Computed values

Na4CuPdF8 in P-1, +1.6% biaxial strain in the (100) plane
functional: r²SCAN+rVV10
net magnetization: 0.07 μB per atom

In2NP in Pmc21, +1% uniaxial strain along [100]
functional: PBEsol
lowest q = 0 optical phonon frequency ν_opt (minus sign if imaginary): 58.23 cm^-1

SiO2 in P6422, +1.5% uniaxial strain along [1-100]
functional: PBE0@PBE
calculated band-gap energy: 8.27 eV
experiment: unstrained SiO2 (amorphous, fused silica): band gap 9.0 eV (298 K)

Pb3PSb in P2, ordered variant in P2
functional: PBE
calculated band-gap energy: 0.00 eV

W4S3Se2Te3 in Pm, +1.5% biaxial strain in the (001) plane
functional: r²SCAN+rVV10
longest Se bond length in the first coordination shell: 2.573 Å
ε⊥ (normal to the (001) plane): -1.326 %

Ga3Al2As2Sb3 in Imm2, +3.6% shear strain between [001] and [010]
functional: PBEsol
E(ε) − E(0): 4.521 meV per atom
shearing stress: 1.524 GPa

Mn2FePtNi4 in Pmm2, +1.5% biaxial strain parallel to (010)
functional: r²SCAN
DOS within ~0.2 eV of EF: 0.605 states/eV per atom
DOS spin polarization near EF: -42.10 %
maximum spin magnetic moment on a single atom: 3.665 μB

1T-HfSe2
functional: optB88-vdW
lowest q = 0 optical phonon frequency ν_opt (minus sign if imaginary): 92.31 cm^-1

Ca2RuO4 in Cmce, +2% biaxial strain in the (001) plane
functional: PBEsol
remark: doubtful
volume per atom: 12.4 Å³ per atom
experiment: unstrained Ca2RuO4 (Pbca): volume 12.69 Å³/atom (diffraction)

GaAl2Sb3 in P3m1, +0.8% biaxial strain in the (10-10) plane
functional: HSE03
calculated band-gap energy: 1.03 eV

PbTiO3 in Amm2
functional: PBEsol
remark: doubtful
shortest Pb nearest-neighbor distance: 2.456 Å

ordered Ba0.5Sr0.5TiO3 in P4/mmm, at p = 12 GPa
functional: rigid-ion Morse (force field)
volume per atom: 11.7 Å³ per atom

ordered In0.5Ga0.5SbN2 in P3m1
functional: PBEsol
volume per atom: 16.7 Å³ per atom

ZrTi3NbN5 in I4mm, +1.2% biaxial strain parallel to (001)
functional: r²SCAN
ε⊥ (normal to the (001) plane): -0.538 %

ordered Mg0.5Cd0.5SnO3 in R3, at p = 16 GPa
functional: PBE
volume per atom: 11.4 Å³ per atom

ZnO in P42/mnm
functional: PBEsol
remark: without LO-TO splitting
ω_max(Γ): 572 cm^-1
experiment: ZnO (P63mc): highest zone-centre phonon 551.7 cm⁻¹ (single crystal, 10 K, inelastic neutron scattering)

Na2TaSbO6 in R-3, at p = 9 GPa
functional: PBE
ρ: 6.459 g/cm3
mean nearest-neighbour distance: 2.036 Å
average of the 3 shortest interatomic distances from the Na site: 2.293 Å

ordered Mg0.5Cd0.5S in R-3m, at p = 4 GPa
functional: PBE
remark: without LO-TO splitting
ω_max(Γ): 291 cm^-1

In3SbSe3Te3 in Pm
functional: r²SCAN+rVV10
calculated band-gap energy: 0.00 eV

ordered Sn1.5Ge0.5SiN4 in Pm, +1.5% biaxial strain parallel to (100)
functional: PBEsol
remark: doubtful
orientationally averaged effective hole mass (harmonic average): 1.702 m_0

Heusler LaAg2In, ε_biax = +3% in the (110) plane, all other strains zero
functional: vdW-DF-C09
DOS within ~0.2 eV of EF: 0.429 states/eV per atom
mean Fermi speed: 5.792 10⁵ m/s
E(ε) − E(0): 21.65 meV per atom
average of the two in-plane principal stresses (tension taken as positive): 4.582 GPa

Be15Gd6Pd8 in Fm-3m
functional: PBE+U
net magnetization: 1.57 μB per atom

pyrite-type MgTe2 in Pa-3, +1.5% biaxial strain in the (111) plane
functional: PBEsol
calculated band-gap energy: 1.11 eV

TiSn2SSe5, 2D slab
functional: rev-vdW-DF2
DOS within ~0.2 eV of EF: 0.250 states/eV per atom